{"compound": "GaBAl2N4", "space_group": "Pm, monoclinic", "method": "DFT (PBEsol)", "average electronic part of the relative permittivity": 5.055, "long-wavelength index of refraction (isotropic average)": 2.248}
{"compound": "AuPS4", "space_group": "I-4", "system": "(100) surface, 6.6 Å film", "method": "HSEsol", "theoretical lowest direct bandgap [eV]": 2.154}
{"compound": "IrPt3Si4", "space_group": "Pm", "method": "DFT (PBE)", "average DOS within approximately ±0.4 eV of the Fermi level [states/eV per atom]": 0.234}
{"compound": "wurtzite CdTe", "space_group": "P63mc", "system": "(10-10) surface, 4.0 Å film", "method": "PBE+D3(BJ)", "conduction band minimum below the vacuum level [eV]": 3.50, "experiment": "CdTe (F-43m): electron affinity 4.28 eV"}
{"compound": "NbWMo2S8", "space_group": "Pmm2, orthorhombic", "system": "Bi_S center (next to 1 Mo and 2 Nb), substitution level 1/16", "method": "rev-vdW-DF2", "average DOS within approximately ±0.4 eV of the Fermi level [states/eV per atom]": 0.250}
{"compound": "HfSnS4(110)", "space_group": "Imma, orthorhombic", "system": "d_slab = 10.3 Å", "method": "PET-MAD-S 1.6 (machine-learned potential)", "γ_surf [J/m^2]": 0.52}
{"compound": "TiNbB2", "space_group": "Amm2, orthorhombic", "system": "Zr_Nb center, substitution level 1/7", "method": "DFT (PBEsol)", "remark": "doubtful: it relaxed to a cell whose proportions differ from the given one's by over 8%", "average DOS within approximately ±0.4 eV of the Fermi level [states/eV per atom]": 0.454}
{"compound": "Ga2AlAs2Sb(010)", "space_group": "Imm2, orthorhombic", "system": "d_slab = 10.3 Å", "method": "PBEsol+D3(BJ)", "remark": "doubtful: it includes the strain energy of another functional's geometry", "γ_surf [J/m^2]": 0.91}
{"compound": "TiNbC2", "space_group": "R-3m, rhombohedral", "method": "DFT (LDA)", "remark": "doubtful: it includes the strain energy of another functional's geometry", "formation energy per atom [eV per atom]": -0.80}
{"compound": "ordered Ta0.5Nb0.5C(10-10)", "space_group": "P-3m1, trigonal", "system": "d_slab = 13.5 Å", "method": "DFT (PBE)", "remark": "doubtful: it includes the strain energy of another functional's geometry", "γ_surf [J/m^2]": 2.03}
{"compound": "HfZrO4", "space_group": "P-4m2", "system": "neutral O vacancy (next to 2 Zr), 24-atom cell", "method": "DFT (PBE)", "greatest distance moved by any host atom [angstrom]": 0.091}
{"compound": "InGaBi2", "space_group": "P42/nmc", "method": "SevenNet-l3i5 (machine-learned potential)", "Hill-averaged shear modulus G_H [GPa]": 3.14, "Young's modulus (Voigt–Reuss–Hill average) [GPa]": 9.07, "C11 [GPa]": 34.64, "C12 [GPa]": 24.03, "C13 [GPa]": 24.80, "C33 [GPa]": 33.17}
{"compound": "ordered In0.25Ga0.75Se", "space_group": "P3m1, trigonal", "system": "Pb_Ga center (site 3 of 3), substitution level 1/12", "method": "PBE+D3", "remark": "doubtful: the moment doesn't fit the electron count, so bands are partly filled on this k-mesh", "total magnetic moment per cell [μ_B]": 0.556, "maximum local spin moment [μ_B]": 0.111}
{"compound": "ordered InGa0.5Al0.5O3", "space_group": "P-6m2, hexagonal", "system": "Cd_Al center, substitution level 1/4", "method": "DFT (PBEsol)", "ΔE_sub [eV]": 6.71}
{"compound": "HfNb3Al2C2", "space_group": "P3m1, trigonal", "system": "Sc_Nb center (site 2 of 3), substitution level 1/12", "method": "PET-MAD-S 1.6 (machine-learned potential)", "ΔE_sub [eV]": -0.22}
{"compound": "GaAlNP", "space_group": "P3m1, trigonal", "system": "Pb_Ga center (next to 4 N), 25% Pb substitution", "method": "DFT (PBEsol)", "a-axis length [angstrom]": 3.497, "unit-cell edge length c [angstrom]": 12.31, "avg. dopant–NN distance (4 neighbors) [angstrom]": 2.474, "ΔV_atom/V_atom [%]": 7.209}
{"compound": "tetragonal tungsten(VI) oxide(100)", "space_group": "P4/ncc, tetragonal", "system": "d_slab = 10.5 Å", "method": "DFT (LDA)", "conduction band minimum below the vacuum level [eV]": 7.31, "experiment": "WO3 (P21/c): electron affinity 6.4 eV"}
{"compound": "WMoN2", "space_group": "Imm2", "system": "(100) surface, 8.6 Å film", "method": "DFT (LDA)", "remark": "doubtful: it includes the strain energy of another functional's geometry", "γ_surf [J/m^2]": 2.54}
{"compound": "Tl4Ga4SeSTe6", "space_group": "Amm2", "method": "DFT (PBE)", "conduction-band effective mass [m_0]": 0.54}
{"compound": "CsRb2Ga9", "space_group": "I-4m2, tetragonal", "method": "DFT (PBE)", "formation energy per atom [eV per atom]": -0.16}
{"compound": "RuCuAl(110)", "space_group": "F-43m, cubic", "system": "d_slab = 6.0 Å", "method": "DFT (r2SCAN)", "nearest-neighbor distance averaged over all atoms [angstrom]": 2.420, "z_max − z_min of the slab's atomic positions [angstrom]": 5.052, "minimum atomic pair distance r_min [angstrom]": 2.294}
{"compound": "ilmenite-type ZnGeO3", "space_group": "R-3", "system": "Si substituting for Ge, 1 in 8", "method": "AM05", "theoretical maximum gap around the Fermi energy [eV]": 2.612, "theoretical energy gap between occupied and unoccupied states [eV]": 2.612}
{"compound": "argutite (germania)", "system": "(110) facet, d_slab = 15.7 Å", "method": "AM05", "conduction band minimum below the vacuum level [eV]": 6.34}
{"compound": "PbSiGe2(100)", "space_group": "Pmn21, orthorhombic", "system": "d_slab = 4.2 Å", "method": "DFT (PBE)", "γ_surf [J/m^2]": 0.56}
{"compound": "BiSbSeTe2", "space_group": "R3m", "system": "sheet, 1 layer", "method": "HSE06@PBE", "remark": "doubtful", "ionisation energy [eV]": 5.25}
{"compound": "FeNiSi2", "space_group": "P21, monoclinic", "method": "PET-OMat-S (machine-learned potential)", "formation energy per atom [eV per atom]": -0.53}
{"compound": "Bi3Sb3Se4Te5", "space_group": "Cm", "system": "sheet, 1 layer", "method": "r2SCAN+D3(BJ)-ATM", "remark": "doubtful", "conduction band minimum below the vacuum level [eV]": 4.34}
{"compound": "ordered Cd0.2Hg0.8Te(100)", "space_group": "I-4m2, tetragonal", "system": "d_slab = 9.4 Å", "method": "DFT (PBE)", "γ_surf [J/m^2]": 0.13}
{"compound": "BiSb3Se3Te3", "system": "neutral Se vacancy (next to 1 Bi and 5 Sb) in a sheet, 20-atom cell, from the pure elements", "method": "r2SCAN+D4", "remark": "doubtful: it includes the strain energy of another functional's geometry", "E_form [eV]": 1.95}
{"compound": "ScAgP2S6", "space_group": "P-31c, trigonal", "system": "2D form, 1 layer thick", "method": "DFT (LDA)", "formation energy per atom [eV per atom]": -0.77}
{"compound": "Y3AlN4(11-20)", "space_group": "R-3m, rhombohedral", "system": "d_slab = 5.0 Å", "method": "DFT (r2SCAN)", "ionisation energy [eV]": 3.07}
{"compound": "ordered Ge2.5Si0.5N4", "space_group": "I-4, tetragonal", "system": "neutral O_i center, 28-atom cell, chemical potentials of the pure elements", "method": "DFT (PBEsol)", "E_form [eV]": 0.99}